First-principles data

In the lab, unstrained SnF4 (I4/mmm) shows a volume of 13.01 Å³/atom (diffraction). tin(IV) fluoride (space group I4/mmm) (-0.8% biaxial strain in the (001) plane) was studied in PET-OMAD-S+D3(BJ) (machine-learned potential), where its volume equals 13 Å³/atom.
NbW2MoSe8 (space group Pmm2) (-0.75% biaxial strain in the (010) plane) was studied in GFN1-xTB (tight binding), where its volume equals 18 Å³/atom.
Experimentally, InAs (F-43m) has a volume of 27.79 Å³/atom (diffraction). Within DFT (PBE), rock-salt indium arsenide (space group Fm-3m) is found to have a volume of 24 Å³/atom.
Within MACE-MPA-0 (machine-learned potential), GaAl3O6 (space group Cm) is found to have a volume of 10 Å³/atom.
Within DFT (PBE), GeBi2S2Te2 (space group I-4m2) (at 2 GPa) is found to have a volume of 28 Å³/atom.
ordered NiGe0.5Si0.5 (space group P21/m) was studied in DFT (PBEsol), where its volume equals 12 Å³/atom.
Within SevenNet-0 (machine-learned potential), the sodium lanthanum ruthenium oxide NaLaRu2O6 (space group I-42m) (+1.6% biaxial strain in the (001) plane) is found to have a volume of 12 Å³/atom.
Experimentally, unstrained La2Ti2O7 (P21) has a volume of 12.65 Å³/atom (diffraction). Within r2SCAN meta-GGA, pyrochlore La2Ti2O7 (space group Fd-3m) (+3% biaxial strain in the (001) plane) is found to have a volume of 13 Å³/atom.
Within DFT (PBEsol), ZnSnNAs (space group R3m) is found to have a volume of 19 Å³/atom.
Experimentally, BaI2 (Pnma) has a volume of 42.18 Å³/atom (diffraction). Within PET-MAD-S 1.6+D3(BJ) (machine-learned potential), BaI2 (space group P-3m1) is found to have a volume of 51 Å³/atom.
the tantalum niobium oxide TaNbO5 (space group P2/m) was studied in PET-MAD-S 1.6 (machine-learned potential), where its volume equals 18 Å³/atom.
In the lab, V (Im-3m) shows a volume of 13.88 Å³/atom (diffraction). Within DFT (PBE), body-centered cubic vanadium is found to have a volume of 14 Å³/atom.
Within GFN1-xTB (tight binding), InGa4AlN6 (space group Cm) is found to have a volume of 13 Å³/atom.
HfTi (space group C2) was studied in DFT (PBE), where its volume equals 20 Å³/atom.
Within DFT (PBE), GeScSbSe2Te2 (space group I-4m2) (+1.2% uniaxial strain along [001]) is found to have a volume of 29 Å³/atom.
Zr8C3N5 (space group C2/m) (C2/m order with 46% unlike pairs) was studied in PET-OMat-S (machine-learned potential), where its volume equals 12 Å³/atom.
YCo4Al8 (space group I4/mmm) was studied in PET-OMat-S (machine-learned potential), where its volume equals 14 Å³/atom.
Experimentally, GeF2 (P212121) has a volume of 16.73 Å³/atom (diffraction). germanium difluoride (space group Pnma) was studied in DFT (PBE) (remark: doubtful: it relaxed to a cell whose proportions differ from the given one's by over 8%), where its volume equals 15 Å³/atom.
Ag2PbGeSe4 (space group I-4) was studied in DFT (PBEsol), where its volume equals 28 Å³/atom.
intermetallic Fe2Pt3Ni3 (space group Pmm2) was studied in DFT (PBEsol), where its volume equals 13 Å³/atom.
intermetallic ScHf2Nb (space group Pmm2) was studied in DFT (PBE), where its volume equals 22 Å³/atom.
Experimentally, TiO2 (P42/mnm) has a volume of 10.41 Å³/atom (diffraction). Within rigid-ion Morse (force field), titanium dioxide-II is found to have a volume of 10 Å³/atom.
Within CHGNet 0.3.0 (machine-learned potential), the gallium aluminum phosphide Ga2AlP3 (space group P3m1) is found to have a volume of 21 Å³/atom.
Within PET-OMat-S (machine-learned potential), the barium zirconium manganese oxide Ba2ZrMnO6 (space group P4/mmm) is found to have a volume of 14 Å³/atom.
MgCd3Zn2S6 (space group P3m1) (-1.5% uniaxial strain along [1-100]) was studied in DFT (PBE), where its volume equals 23 Å³/atom.
YAlN2 (space group P4/mmm) was studied in DFT (PBE), where its volume equals 12 Å³/atom.
ordered Cd0.5Mg0.5Te (space group P3m1) (-1.6% biaxial strain in the (0001) plane) was studied in PBE+D3(BJ), where its volume equals 33 Å³/atom.
the scandium gallium aluminum antimonide ScGaAl2Sb4 (space group Cm) was studied in PET-MAD-S 1.6 (machine-learned potential), where its volume equals 31 Å³/atom.
Within SCAN, W4MoCAs4 (space group P3m1) is found to have a volume of 15 Å³/atom.
Within DFT (PBEsol), L10 NiPt (space group P4/mmm) is found to have a volume of 13 Å³/atom.
Pb2TeS (space group P4/mmm) was studied in DFT (PBEsol), where its volume equals 30 Å³/atom.
Within PET-OMat-S+D3(BJ) (machine-learned potential), In5Al2PAs6 (space group Imm2) (-0.5% biaxial strain in the (001) plane) is found to have a volume of 26 Å³/atom.